- 2H-WSe2 (P6_3/mmc, No. 194), -3.6% biaxial strain in the (0001) plane: PBE+D3(BJ) unit-cell edge length a 3.161 Å, lattice parameter c 12.97 Å, mass density 10.11 g/cc, average nearest-neighbor distance ⟨dNN⟩ 2.515 Å, shortest W nearest-neighbour distance 2.515 Å, distance from W to its farthest first-shell neighbor 2.515 Å [measured: unstrained WSe2 (2H, P63/mmc): a = 3.286 Å; unstrained WSe2 (P63/mmc): density = 9.32 g/cm³]
- NbN (P63mc): PBE unit-cell edge length a 3.187 Å, lattice parameter c 6.010 Å, mass density 6.718 g/cc, average nearest-neighbor distance ⟨dNN⟩ 1.982 Å [measured: NbN (phase not stated): density = 8470 kg/m³]
- Cs2LiInI6 (P4/mmm): PBEsol unit-cell edge length a 5.893 Å, lattice parameter c 11.81 Å, mass density 4.651 g/cc, average nearest-neighbor distance ⟨dNN⟩ 3.097 Å, shortest Li nearest-neighbour distance 2.947 Å, distance from Li to its farthest first-shell neighbor 3.097 Å
- YLuRu6C4 (P6/mmm, No. 191), +0.75% biaxial strain in the (0001) plane: r²SCAN unit-cell edge length a 5.489 Å, lattice parameter c 5.785 Å, mass density 10.10 g/cc, average nearest-neighbor distance ⟨dNN⟩ 2.266 Å, shortest Ru nearest-neighbour distance 2.138 Å, distance from Ru to its farthest first-shell neighbor 2.153 Å
- TiGe2O6 (C2, No. 5), +2.25% biaxial strain in the (001) plane: PBEsol unit-cell edge length a 9.719 Å, unit-cell parameter b 5.089 Å, lattice parameter c 5.725 Å, mass density 3.393 g/cc, average nearest-neighbor distance ⟨dNN⟩ 1.753 Å, shortest Ti nearest-neighbour distance 1.801 Å
- Hf2VSe6, two-dimensional crystal: PBE unit-cell edge length a 3.645 Å, unit-cell parameter b 18.95 Å, average nearest-neighbor distance ⟨dNN⟩ 2.604 Å, out-of-plane distance between the outermost atoms 3.226 Å, shortest V nearest-neighbour distance 2.559 Å, distance from V to its farthest first-shell neighbor 2.567 Å
- MnFeCo3Ni3 (P-4m2, No. 115): r²SCAN unit-cell edge length a 3.506 Å, lattice parameter c 7.298 Å, mass density 8.581 g/cc, average nearest-neighbor distance ⟨dNN⟩ 2.479 Å, shortest Co nearest-neighbour distance 2.479 Å, distance from Co to its farthest first-shell neighbor 2.555 Å
- Li2NbBiO6 (R-3, No. 148), +3% uniaxial strain along [0001]: PBEsol unit-cell edge length a 5.163 Å, lattice parameter c 14.74 Å, mass density 6.027 g/cc, average nearest-neighbor distance ⟨dNN⟩ 1.981 Å, shortest Li nearest-neighbour distance 1.963 Å, distance from Li to its farthest first-shell neighbor 1.963 Å
- CdIn2SnO6 (P-6m2, No. 187): PBEsol unit-cell edge length a 3.567 Å, lattice parameter c 12.53 Å, mass density 6.700 g/cc, average nearest-neighbor distance ⟨dNN⟩ 2.078 Å
- Co4ZnGa11 (P2/m): PBE unit-cell edge length a 6.262 Å, unit-cell parameter b 6.413 Å, lattice parameter c 6.317 Å, conventional-cell β 90.10 °
- Al4ZrC4 (P-3m1), -1% uniaxial strain along [1-100]: r²SCAN unit-cell edge length a 3.318 Å, lattice parameter c 22.02 Å, mass density 3.885 g/cc, average nearest-neighbor distance ⟨dNN⟩ 2.034 Å, shortest Al nearest-neighbour distance 1.916 Å, distance from Al to its farthest first-shell neighbor 2.184 Å [measured: unstrained Al4ZrC4 (P-3m1): a = 3.325, c = 21.972 Å (X-ray powder diffraction)]
- HfSnS4, two-dimensional crystal: PBEsol unit-cell edge length a 3.609 Å, unit-cell parameter b 6.336 Å, average nearest-neighbor distance ⟨dNN⟩ 2.537 Å, out-of-plane distance between the outermost atoms 2.922 Å
- ordered CuScS1.5Se0.5 (C2, No. 5), -3% uniaxial strain along [100]: PBEsol unit-cell edge length a 12.11 Å, unit-cell parameter b 5.593 Å, lattice parameter c 5.402 Å, mass density 3.902 g/cc, average nearest-neighbor distance ⟨dNN⟩ 2.331 Å, shortest Cu nearest-neighbour distance 2.268 Å
- BaFeZnAs2 (Pnma, No. 62): PBE unit-cell edge length a 10.17 Å, unit-cell parameter b 4.182 Å, lattice parameter c 10.59 Å
- Pr8Mn5C12 (C2/m, No. 12): PBE unit-cell edge length a 28.26 Å, unit-cell parameter b 3.817 Å, lattice parameter c 7.703 Å, conventional-cell β 90.50 °
- GaAl6As6Sb (R3m), -1% biaxial strain in the (0001) plane: PBE unit-cell edge length a 4.065 Å, lattice parameter c 70.75 Å, mass density 3.951 g/cc, average nearest-neighbor distance ⟨dNN⟩ 2.490 Å, shortest Al nearest-neighbour distance 2.479 Å, distance from Al to its farthest first-shell neighbor 2.585 Å
- chalcopyrite CuAlTe2, +2.4% uniaxial strain along [110]: PBE unit-cell edge length a 6.165 Å, lattice parameter c 11.94 Å, mass density 5.062 g/cc, average nearest-neighbor distance ⟨dNN⟩ 2.619 Å, shortest Al nearest-neighbour distance 2.663 Å, distance from Al to its farthest first-shell neighbor 2.678 Å [measured: unstrained CuAlTe2 (chalcopyrite, I-42d): a = 5.96 Å (300 K), density = 5.5 g/cm³]
- Ga3N2Sb (P3m1, No. 156): r²SCAN+rVV10 unit-cell edge length a 3.158 Å, lattice parameter c 11.43 Å, mass density 6.037 g/cc, average nearest-neighbor distance ⟨dNN⟩ 2.075 Å, shortest N nearest-neighbour distance 1.935 Å, distance from N to its farthest first-shell neighbor 1.987 Å
- ordered PbHf0.5Ti0.5O3 (Pmm2, No. 25), +0.8% biaxial strain in the (001) plane: PBEsol unit-cell edge length a 4.051 Å, unit-cell parameter b 8.000 Å, lattice parameter c 4.157 Å, mass density 9.082 g/cc, average nearest-neighbor distance ⟨dNN⟩ 2.044 Å, shortest Hf nearest-neighbour distance 1.984 Å
- ordered Ga0.5Al0.5As (P3m1, No. 156), P3m1 order with 50% unlike pairs: PBEsol unit-cell edge length a 3.999 Å, lattice parameter c 19.76 Å, mass density 4.487 g/cc, average nearest-neighbor distance ⟨dNN⟩ 2.453 Å
- CaAl2Ge2 (P-3m1, No. 164): PBE unit-cell edge length a 4.205 Å, lattice parameter c 7.160 Å, mass density 3.625 g/cc, average nearest-neighbor distance ⟨dNN⟩ 2.657 Å, shortest Ca nearest-neighbour distance 3.056 Å, distance from Ca to its farthest first-shell neighbor 3.056 Å [measured: a = 4.176, c = 7.177 Å (293 K, diffraction)]
- wurtzite InAs, +3% biaxial strain in the (0001) plane: PBE unit-cell edge length a 4.487 Å, lattice parameter c 7.049 Å, mass density 5.126 g/cc, average nearest-neighbor distance ⟨dNN⟩ 2.690 Å, shortest In nearest-neighbour distance 2.690 Å, distance from In to its farthest first-shell neighbor 2.722 Å [measured: unstrained InAs (F-43m): density = 5.66 g/cm³ (given as specific gravity); unstrained InAs (wurtzite, P63mc): a = 4.274 Å]
- cubic BaTiO3 (Pm-3m): PBEsol unit-cell edge length a 3.979 Å, mass density 6.149 g/cc, average nearest-neighbor distance ⟨dNN⟩ 2.154 Å, shortest O nearest-neighbour distance 1.989 Å, distance from O to its farthest first-shell neighbor 1.989 Å [measured: a = 4.01 Å (cubic perovskite), density = 6.02 g/cm³ (cubic)]
- TaW4 (C2/m, No. 12), -1.2% biaxial strain in the (001) plane: PBEsol unit-cell edge length a 12.93 Å, unit-cell parameter b 4.432 Å, lattice parameter c 2.784 Å, mass density 19.27 g/cc, average nearest-neighbor distance ⟨dNN⟩ 2.699 Å, shortest Ta nearest-neighbour distance 2.731 Å